Simulation summary

InTe (P63/mmc) | HSE06@PBE | calculated smallest direct gap 0.827 eV [measured: InTe (P63/mmc): band gap = 2.1 eV (film, 1 layer, scanning tunnelling spectroscopy)]
CdMnTe2 (P-3m1), (10-10) surface, 11.0 Å film | GGA-PBE (remark: not the ground state) | work function 4.83 eV
chalcopyrite CdSnAs2 (I-42d) | DFT-LDA | volume 27.5 Å³/atom
zinc-blende Si0.5Ge0.5 | GGA-PBEsol | calculated smallest direct gap 1.640 eV